When tetragonal Ga2IrRu (P4/mmm, #123) is calculated with r2SCAN, the formation energy is -0.44 eV/atom. When MgZn3S4 (P-43m) is calculated with PBEsol, the calculated band gap is 2.29 eV. In the lab, Zn0.75Mg0.25S (alloy, P63mc) shows a band gap of 3.95 eV (film, 300 K, optical transmission).